First-principles data

## In2CdSiO6 (R3)
r²SCAN results
remark: without LO-TO splitting
highest zone-center phonon frequency: 703 cm⁻¹

## CoKO2 (P4/nmm), +1% (001) biaxial strain
HSE06 results
remark: not the ground state
lowest optical phonon at the zone centre (negative if imaginary): 103.9 cm⁻¹

## Zn2GeSiN4 (I-4), -2% (001) biaxial strain
PBEsol results
calculated band gap: 2.7 eV

## fct iron platinum
r²SCAN results
density of states within about 0.4 eV of the Fermi level: 0.613 states/eV per atom
spin polarisation near the Fermi level: -54.40 %
largest spin moment on one atom: 3.288 μB
experimental value: ordered moment = 2.8 μB (for Fe, by neutron diffraction, on a bulk sample)

## chalcopyrite BeSiAs2 (I-42d)
LDA results
volume: 18 Å³ per atom

## CuAl2-type NiTa2, +1% (100) biaxial strain
r²SCAN results
remark: without LO-TO splitting
highest zone-center phonon frequency: 332 cm⁻¹

## TiAg2BeO4 (I-42m)
SevenNet-l3i5 (machine-learned potential) results
formation energy: -1.8 eV per atom

## Al2AsSb (Pmn21)
r²SCAN results
longest distance from Sb to its first shell of neighbours: 2.663 Å